| Compound | Symmetry | Case | Method | Result | experiment |
|---|---|---|---|---|---|
| PdSe2Br6 | No. 2 | - | r2SCAN+D3(BJ) | a 4.593 Å; lattice parameter b 7.124 Å; cell parameter along the c axis 8.900 Å; calculated density 4.471 g/cm3; ⟨d_NN⟩ 2.375 Å | - |
| NbRu2Al3 | P4/mmm | - | r²SCAN | a 2.983 Å; cell parameter along the c axis 9.712 Å; calculated density 7.227 g/cm3; ⟨d_NN⟩ 2.593 Å; minimum first-shell distance around Al 2.519 Å; maximum distance from Al to its first-shell neighbors 2.983 Å | - |
| TaMn2B4 | Immm | - | PBEsol | a 3.018 Å; lattice parameter b 3.122 Å; cell parameter along the c axis 12.78 Å; calculated density 9.216 g/cm3; ⟨d_NN⟩ 1.962 Å | - |
| AlIrU | No. 189 | - | PBEsol | a 6.799 Å; cell parameter along the c axis 4.076 Å; calculated density 13.96 g/cm3; ⟨d_NN⟩ 2.703 Å | a = 6.958 Å (295 K) |
| LaMg2Lu | No. 225 | - | PBEsol | a 7.588 Å; calculated density 5.510 g/cm3; ⟨d_NN⟩ 3.286 Å | - |
| Al2NiSc | No. 63 | +2.4% uniaxial deformation along [100] | r²SCAN | a 4.082 Å; lattice parameter b 9.472 Å; cell parameter along the c axis 6.581 Å; calculated density 4.114 g/cm3; ⟨d_NN⟩ 2.454 Å; minimum first-shell distance around Ni 2.407 Å | - |
| Nb3Sb | No. 223 | - | r²SCAN | a 5.278 Å; calculated density 9.046 g/cm3; ⟨d_NN⟩ 2.717 Å; minimum first-shell distance around Sb 2.950 Å; maximum distance from Sb to its first-shell neighbors 2.950 Å | a = 5.254 Å (50 K), density 9.126 g/cm³ (β-W) |
| Rb4HfS4 | I-42m | at 2 GPa | HSE06 | a 7.636 Å; cell parameter along the c axis 11.39 Å; calculated density 3.244 g/cm3; ⟨d_NN⟩ 2.714 Å; minimum first-shell distance around Rb 3.113 Å; maximum distance from Rb to its first-shell neighbors 3.137 Å | - |